As measured, ClCu (F-43m) has a hole mass of 2 m_e (experimental value from a literature table), a shear modulus of 8.78 GPa (zincblende, Hill average from single-crystal stiffnesses, ultrasonic pulse), a Young's modulus of 24.8 GPa, a C11 of 45.5 GPa (cubic) and a C12 of 36.3 GPa (single crystal, 300 K). According to DFT-LDA, zinc-blende ClCu has a harmonic average of the effective mass of holes over crystal directions of 0.613 m_e, a G_Hill of 7.29 GPa, a Hill-averaged Young's modulus of 21.22 GPa, a c11 of 84.49 GPa and a c12 of 79.24 GPa.

According to WC, rock-salt LaTe [Fm-3m] (+1.5% biaxial strain in the (110) plane, other dimensions held) has a DOS within ~0.2 eV of EF of 0.696 states/eV per atom, an average Fermi velocity of 6.574 10⁵ m/s, an elastic strain energy of 6.777 meV/atom and an average in-plane stress (tensile positive) of 1.976 GPa.

According to r2SCAN meta-GGA, BaPt5 [P6/mmm] (biaxial ε∥ = -1.5%, (0001) plane) has a V/N of 19 Å^3/atom.

At the WC level, ZrWTe8 [P422] shows a min. optical phonon freq. at Γ (imag. as negative) of 56.22 cm⁻¹.

At the DFT (PBEsol) level, MoN2Ti [P-6m2] (biaxial ε∥ = +1%, (0001) plane) shows a DOS within ~0.2 eV of EF of 0.366 states/eV per atom, an average Fermi velocity of 2.030 10⁵ m/s, an elastic strain energy of 4.472 meV/atom and an average in-plane stress (tensile positive) of 7.326 GPa.

At the MACE-MPA-0 (machine-learned potential) level, AgHf2 [I4/mmm] shows an E_f of -0.1 eV per atom.

According to DFT (PBEsol), CuZnSSe [P3m1] (-2% biaxial strain in the (10-10) plane) has a DOS within ~0.2 eV of EF of 0.467 states/eV per atom and an average Fermi velocity of 4.022 10⁵ m/s.

At the optB88-vdW level, AuC2N2Na [R-3] (at a pressure of 7.5 GPa) shows a conduction-band effective mass of 0.06 m_e.

At the PET-OMat-S+D3(BJ) (machine-learned potential) level, Cd2IP [R3m] (+1.5% biaxial strain parallel to (0001), zero out-of-plane strain) shows a min. optical phonon freq. at Γ (imag. as negative) of 30.79 cm⁻¹.

At the GFN1-xTB (tight binding) level, ordered In0.4Ga0.6As [R3m] (biaxial ε∥ = +2%, (0001) plane) shows an elastic strain energy of 5.929 meV/atom and an average in-plane stress (tensile positive) of 1.867 GPa.

At the DFT (PBE) level, Au2CuIn [P4/mmm] (+3% biaxial strain in the (001) plane) shows an a of 4.346 angstrom, a cell parameter along the c axis of 3.753 angstrom, a mass per unit volume of 13.40 g cm⁻³, a ⟨dNN⟩ of 2.871 angstrom, a minimum first-shell distance around Cu of 2.871 angstrom and a maximum first-shell Cu–neighbour separation r_max of 3.073 angstrom.

Measurements on Li2O (Fm-3m) find a volume of 8.26 Å³/atom (diffraction). At the PBE+SOC level, Li2O [Pn-3m] shows a V/N of 13 Å^3/atom.